{"compound": "Al₃InP₄", "space_group": "Amm2", "system": "+1.5% uniaxial strain along [100]", "method": "HSE06@PBE", "calculated minimum direct energy gap [eV]": 2.252}
{"compound": "Ti₃MoSi₄", "space_group": "Pm", "method": "r2SCAN", "cell volume per atom [Å^3/atom]": 15}
{"compound": "RbC₈", "space_group": "P6/mmm", "system": "-1.5% biaxial strain in the (0001) plane", "method": "PBE", "elastic strain energy [meV per atom]": 12.15, "average in-plane normal stress (+ tensile, − compressive) [GPa]": -9.608}
{"compound": "K2NiF4", "space_group": "I4/mmm", "system": "-1.2% biaxial strain in the (001) plane", "method": "PBEsol", "unit-cell edge length a [Å]": 3.957, "cell length c [Å]": 13.04, "ρ_calc [g/cm3]": 3.463, "nearest-neighbor distance averaged over all atoms [Å]": 2.170, "smallest first-neighbour distance of fluorine [Å]": 1.978, "maximum first-shell F–neighbour separation r_max [Å]": 2.010, "experimental value": "unstrained K2NiF4 (K2NiF4 type, I4/mmm): a = 4.006, c = 13.076 Å (298 K)"}
{"compound": "HfP₂S₆", "space_group": "Fdd2", "method": "LAK", "remark": "doubtful", "effective mass of electrons [m_e]": 1.99}
{"compound": "C11b MoGe₂", "system": "+2.4% shear strain between [100] and [001]", "method": "LDA", "density of electronic states g(E) within roughly 0.2 eV on either side of the Fermi level [states/eV per atom]": 0.258, "Fermi velocity averaged over the Fermi surface [10⁵ m/s]": 3.963}
{"compound": "HfTiO4", "space_group": "Pmmm", "system": "-0.75% uniaxial strain along [010]", "method": "PBE", "calculated minimum direct energy gap [eV]": 1.868}
{"compound": "Ge₂SnSiO₈", "space_group": "P1", "system": "-1.5% biaxial strain in the (001) plane", "method": "r2SCAN", "calculated bandgap energy [eV]": 3.9}
{"compound": "CuCoTiO₄", "space_group": "Imma", "system": "-1.5% biaxial strain in the (001) plane", "method": "PBEsol", "maximum first-shell Ti–neighbour separation r_max [Å]": 1.972, "perpendicular strain ε_⊥ along the (001) normal [%]": 1.956}
{"compound": "PbTiO3", "space_group": "R32", "system": "on the lattice of PbSnO3", "method": "HSE06", "calculated bandgap energy [eV]": 1.6}
{"compound": "Li₂LaIn", "space_group": "Fm3̄m", "method": "PBEsol+D3(BJ)", "E_f [eV atom⁻¹]": -0.4}
{"compound": "rhombohedral BaTiO₃", "space_group": "R3m", "system": "-1.6% uniaxial strain along [0001]", "method": "PBEsol", "elastic strain energy [meV per atom]": 2.736, "applied uniaxial stress (σ > 0 for tension) [GPa]": -4.077}
{"compound": "Ti3VO8", "space_group": "Cm", "system": "-0.5% biaxial strain in the (001) plane", "method": "PBE", "largest single-site spin moment (m_max) [μ_B]": 0.701, "elastic strain energy [meV per atom]": 0.532, "average in-plane normal stress (+ tensile, − compressive) [GPa]": -1.310}
{"compound": "Pb₃CdSe₄", "space_group": "R3̄m", "method": "GFN1-xTB (tight binding)", "cell volume per atom [Å^3/atom]": 26}
{"compound": "CsCl-type TiCu", "system": "started as P4/mmm", "method": "PBE", "ρ_calc [g/cm3]": 6.289, "nearest-neighbor distance averaged over all atoms [Å]": 2.673, "unit-cell edge length a [Å]": 3.087, "shortest interatomic distance involving Cu [Å]": 2.673, "experimental value": "TiCu (amorphous): density 6.25 g/cm³"}
{"compound": "Fe₄GaAlB₄", "space_group": "Cmmm", "system": "no spin", "method": "PBEsol", "density of electronic states g(E) within roughly 0.2 eV on either side of the Fermi level [states/eV per atom]": 0.750}
{"compound": "MgZnSe₂", "space_group": "R3m", "method": "PBE", "E_f [eV atom⁻¹]": -1.0}
{"compound": "rutile FeF2", "space_group": "P42/mnm", "system": "+1% biaxial strain in the (001) plane", "method": "WC", "total magnetic moment per atom [Bohr magnetons per atom]": 0.0, "experimental value": "FeF2 (amorphous): saturation moment per atom 1.3 μB (film, approximate; saturated at high field, below 21 K, magnetization)"}
{"compound": "PdNi₃GeSi₃", "space_group": "Pm", "method": "PBE", "cell volume per atom [Å^3/atom]": 13}
{"compound": "GeSb₂Se₂Te₂", "system": "2D slab", "method": "PBE", "unit-cell edge length a [Å]": 4.153, "nearest-neighbor distance averaged over all atoms [Å]": 2.875, "z_max − z_min of the atomic positions [Å]": 10.79}
{"compound": "Pb₃Si₅", "space_group": "Pmm2", "system": "-2% biaxial strain in the (001) plane", "method": "PBEsol", "density of electronic states g(E) within roughly 0.2 eV on either side of the Fermi level [states/eV per atom]": 0.352, "average in-plane normal stress (+ tensile, − compressive) [GPa]": -1.357}
{"compound": "θ-TaN", "system": "-1.5% biaxial strain in the (0001) plane", "method": "SevenNet-0 (machine-learned potential)", "cell volume per atom [Å^3/atom]": 11, "experimental value": "unstrained TaN (P-6m2): volume 10.78 Å³/atom (diffraction)"}
{"compound": "hcp Al", "space_group": "P63/mmc", "method": "PBE", "density of electronic states g(E) within roughly 0.2 eV on either side of the Fermi level [states/eV per atom]": 0.424, "Fermi velocity averaged over the Fermi surface [10⁵ m/s]": 14.66, "shear modulus (VRH average) [GPa]": 22.94, "E_Hill [GPa]": 62.53, "stiffness matrix element C11 [GPa]": 119.0, "stiffness matrix element C12 [GPa]": 56.87, "experimental value": "Al (Fm-3m): Young's modulus 69 GPa (bulk); Al (fcc, Fm-3m): shear modulus 26.2 GPa"}
{"compound": "zinc-blende AlAs", "space_group": "F-43m", "method": "GW (G₀W₀@PBE)", "calculated minimum direct energy gap [eV]": 2.970, "experimental value": "smallest direct gap 2.9 eV (zinc blende, photoresponse of surface barrier contact)"}
{"compound": "InTe", "space_group": "P63/mmc", "system": "on the lattice of InSe", "method": "PBE+D3(BJ)", "compression modulus [GPa]": 58, "experimental value": "InTe (I4/mcm): bulk modulus 28.7 GPa (high-pressure diffraction)"}
{"compound": "SnSi₇", "space_group": "I4̄2m", "system": "on the lattice of GeSi7", "method": "PBEsol", "shear modulus (VRH average) [GPa]": 54.76, "E_Hill [GPa]": 140.3, "stiffness matrix element C11 [GPa]": 161.0, "stiffness matrix element C12 [GPa]": 80.44, "stiffness matrix element C13 [GPa]": 80.23}
{"compound": "CaMn₂SbBi", "space_group": "P3m1", "method": "LDA", "unit-cell edge length a [Å]": 4.240, "cell length c [Å]": 7.514, "ρ_calc [g/cm3]": 6.822, "nearest-neighbor distance averaged over all atoms [Å]": 2.662}
{"compound": "Ba2AlTaO6", "space_group": "Fm-3m", "method": "PBEsol", "cell volume per atom [Å^3/atom]": 13}
{"compound": "Al2SeS", "space_group": "P-6m2", "method": "PBE+D3(BJ)", "stiffness matrix element C13 [GPa]": 9.54, "stiffness matrix element C33 [GPa]": 36.18, "stiffness matrix element C44 [GPa]": 9.14}
{"compound": "t-Te", "system": "-3% uniaxial strain along [1-100]", "method": "PET-OMat-S+D3(BJ) (machine-learned potential)", "cell volume per atom [Å^3/atom]": 33, "experimental value": "unstrained Te (P3121): volume 34.00 Å³/atom (diffraction)"}
{"compound": "HfSnS2Se2", "space_group": "P3m1", "system": "+1.5% biaxial strain in the (0001) plane", "method": "PET-OMat-S+D3(BJ) (machine-learned potential)", "cell volume per atom [Å^3/atom]": 24}
{"compound": "ferroelectric orthorhombic HfO₂", "method": "LDA", "cell volume per atom [Å^3/atom]": 11, "experimental value": "HfO2 (P21/c): volume 11.53 Å³/atom (diffraction)"}